Simulation summary

As2S3 [C2/m, #12], using the As2Se3 cell parameters | revPBE+D3(BJ) | mean electron mass 0.19 electron masses
Al5BN6 [R3, #146] | GGA-PBEsol | mean electron mass 0.35 electron masses
K3RbCr2O8 [P-3m1, #164] | GGA-PBE (remark: doubtful) | mean electron mass 4.00 electron masses
Ga3P2As [Cc, #9] | DFT-LDA | mean electron mass 0.07 electron masses
GeSi3O8 [Fmm2, #42] | GGA-PBEsol | mean electron mass 0.62 electron masses
ZrSiO4 [F-43m, #216], at a pressure of 5 GPa | r2SCAN meta-GGA | mean electron mass 0.66 electron masses
MgHgS2 [P-4m2] | GGA-PBE | mean electron mass 0.16 electron masses
PbSb2O6-type SrSb2O6 [P-31m], -3% uniaxial strain along [0001] | PBE+D3(BJ) | mean electron mass 0.40 electron masses
Sn2ZrGeS4Se4 [C2, #5] | GGA-PBEsol | mean electron mass 0.75 electron masses
cubic perovskite SrTiO3 | GGA-PBEsol | mean electron mass 0.54 electron masses [measured: electron mass 1.8 mₑ (roughly, a density-of-states mass, at light doping, below 9 K, from the electronic specific heat, on Nb-doped single crystals)]
Li2TaSbO6 [R3, #146] | DFT-LDA | mean electron mass 0.71 electron masses
SnS2, sheet | WC | mean electron mass 0.39 electron masses